Simulation summary

- Sc4In2AlN7 in I4mm, no. 107: PBEsol formation energy -1.26 eV per atom
- monoclinic ScOF in P21/c, +2% biaxial strain in the (001) plane, other dimensions held: r2SCAN mean distance to the nearest neighbour 2.123 Å, shortest distance from F to its first shell of neighbours 2.166 Å, longest distance from F to its first shell of neighbours 2.288 Å
- Ge7Si in P-4m2, no. 115, -2.4% biaxial strain in the (001) plane, other dimensions held: PBEsol (remark: doubtful: the gap is so narrow that the bands may be inverted) hole mass (harmonic mean over directions) 0.081 m_e
- Al3B3Sb4As2 in P3m1, no. 156, -2.4% biaxial strain in the (0001) plane: HSE06 volume 20.8 Å³ per atom
- Sr4Bi3SbO14 in C2/m, no. 12, on the lattice of Ca4Bi3SbO14: HSE06 calculated smallest direct gap 2.328 eV
- Ba2YNbO6 in Fm-3m: LDA (remark: doubtful) mean electron effective mass 0.63 electron masses
- Cr4BC in I422, no. 97, +1.6% biaxial strain in the (001) plane: MN12-SX calculated band gap 0.00 eV
- HfAuCuIn in F-43m, no. 216, on the lattice of HfPdCuIn: WC density of states within about 0.2 eV of the Fermi level 0.328 states/eV per atom
- PbSnTe2 in Amm2, no. 38: r²SCAN+rVV10 density 7.393 g/cm³, mean distance to the nearest neighbour 2.959 Å, lattice constant a 4.604 Å, lattice constant b 4.526 Å, lattice constant c 12.53 Å, mean distance from the Te site to its first shell of neighbours 3.138 Å
- TiCoPtZn in I-4m2: r2SCAN (remark: doubtful: it includes the strain energy of another functional's geometry) formation energy -0.62 eV per atom
- Co3GaAl2 in I4/mmm, no. 139, I4/mmm order with 67% unlike pairs: WC density of states within about 0.4 eV of the Fermi level 0.542 states/eV per atom
- V2FeC2 in Cmc21, no. 36: r2SCAN density 6.386 g/cm³, mean distance to the nearest neighbour 1.991 Å, lattice constant a 2.897 Å, lattice constant b 9.113 Å, lattice constant c 7.161 Å, mean distance from the Fe site to its 4 nearest neighbours 2.042 Å
- Au5Si3 in P4/mmm, no. 123: r2SCAN density 12.96 g/cm³, mean distance to the nearest neighbour 2.556 Å, lattice constant a 3.634 Å, lattice constant c 10.38 Å, mean distance from the Si site to its 10 nearest neighbours 2.826 Å
- Zr8Co2N in C2/m, no. 12: SevenNet-0 (machine-learned potential) lowest optical phonon at the zone centre (negative if imaginary) 47.66 cm⁻¹
- PbSbSe2I in C2/m, no. 12: HSE06 density 6.125 g/cm³, mean distance to the nearest neighbour 2.851 Å, lattice constant a 14.51 Å, lattice constant b 4.194 Å, lattice constant c 10.95 Å, β of the conventional cell 92.66 °
- Au2InBi2 in P63/mmc, no. 194, at 2 GPa: PBEsol density of states within about 0.2 eV of the Fermi level 0.339 states/eV per atom
- Ti3S in P6322, no. 182: mBEEF (remark: doubtful: the average over energy may be far from the value at the Fermi level itself, and can even change the other way) density of states within about 0.2 eV of the Fermi level 0.681 states/eV per atom
- MgLuPd4In2 in R-3m, no. 166: PBEsol calculated band gap 0.00 eV
- CuCo2Al3 in I4/mmm: PET-OMat-S (machine-learned potential) (remark: without LO-TO splitting) highest zone-center phonon frequency 358 cm⁻¹
- chalcopyrite AgAlSe2 in I-42d, +1% uniaxial strain along [001]: HSE03 calculated band gap 2.12 eV [lab value: unstrained AgAlSe2 (I-42d): band gap 2.5 eV]
- Ag4SiGeS6 in P1, no. 1: PBEsol mean electron effective mass 0.15 electron masses
- Ni2W2Si3Ge in P4mm: GAM density of states within about 0.2 eV of the Fermi level 0.723 states/eV per atom
- F (elemental fluorine) in I4/m, no. 87, at 8 GPa: r²SCAN+D3(BJ) calculated smallest direct gap 3.432 eV
- Sn2LaPt in Cmcm, no. 63: PET-MAD-S 1.6 (machine-learned potential) bulk modulus 69 GPa
- FeCo8 in I4/mmm, no. 139: EAM (force field) volume 11.2 Å³ per atom
- V2MoGe2 in P4/mbm, no. 127, +2% biaxial strain in the (110) plane: HSEsol density of states within about 0.2 eV of the Fermi level 0.535 states/eV per atom, energy relative to the unstrained cell 12.41 meV/atom, mean in-plane stress, positive in tension 6.948 GPa
- CrCo2Ni9 in P4/mmm, no. 123: LDA net magnetic moment 0.69 μB per atom
- BaCu2O2 in I41/amd, no. 141, +3% biaxial strain in the (001) plane: optB88-vdW volume 17.4 Å³ per atom [lab value: unstrained BaCu2O2 (I41/amd): volume 16.48 Å³/atom (diffraction)]
- RbPtO6I in P312: r2SCAN (remark: doubtful) hole mass (harmonic mean over directions) 6.404 m_e
- YCuPb in P63/mmc, no. 194: HSE12s+SOC calculated band gap 0.00 eV
- CrGaSe3 in P21/m, no. 11, spins ferromagnetic: CAM-B3LYP calculated band gap 4.09 eV
- CN6O in Pnma, no. 62, at 4 GPa: HSE06+D3(BJ) calculated band gap 4.57 eV